{"compound": "MnMg₃O₄", "space_group": "C2/m, monoclinic", "system": "neutral oxygen monovacancy (V_{O}) (next to 5 Mg and 1 Mn), supercell size: 32 atoms", "method": "PBEsol", "total spin moment ms of the cell [μB]": 0.000, "highest spin magnetic moment among all atomic sites [μB]": 4.032}
{"compound": "Mo4S5Se3", "space_group": "P3m1", "system": "W substituting for Mo (site 1 of 4), 1 in 12", "method": "PBE+D3(BJ)", "substitution energy [eV]": 0.26}
{"compound": "1T-TaS₂", "system": "nanosheet, 3-layer-thick film", "method": "r2SCAN+D3(BJ)", "mean nearest-neighbor separation [angstrom]": 2.465, "thickness d from the bottommost to the topmost atom [angstrom]": 14.91, "mean interlayer spacing ⟨d⟩ [angstrom]": 5.936}
{"compound": "ZrHfSe₄(010)", "space_group": "P2₁/m, monoclinic", "system": "7.9 Å thick layer", "method": "PBEsol", "ionisation energy [eV]": 5.18}
{"compound": "Ru", "space_group": "Cmcm", "method": "PBEsol", "near-Fermi-level density of states (DOS, window half-width ≈ 0.4 eV) [states/eV per atom]": 0.803, "orientationally averaged unscreened plasma frequency [eV]": 8.882, "orientationally averaged ρλ figure of merit [10⁻¹⁶ Ω m²]": 4.597, "measured": "Ru (P63/mmc): product of resistivity and mean free path 5.06 10⁻¹⁶ Ω m² (film, by Fuchs' model, Fuchs-Sondheimer fit of resistivity against thickness)"}
{"compound": "Zn₃BeS₃Se(112̄0)", "space_group": "P3m1, trigonal", "system": "5.6 Å thick layer", "method": "PBEsol", "mean nearest-neighbor separation [angstrom]": 2.208, "vertical distance between the film's topmost and bottommost nuclei [angstrom]": 4.279, "minimum distance between any two atoms [angstrom]": 2.041}
{"compound": "In₂PSb", "space_group": "R3m, rhombohedral", "method": "PBEsol", "cell volume per atom [Å3/atom]": 29.9}
{"compound": "TaNbC", "space_group": "P3m1", "system": "Pb substituting for Ta, 16.7% Pb", "method": "PBEsol", "near-Fermi-level density of states (DOS, window half-width ≈ 0.4 eV) [states/eV per atom]": 0.369}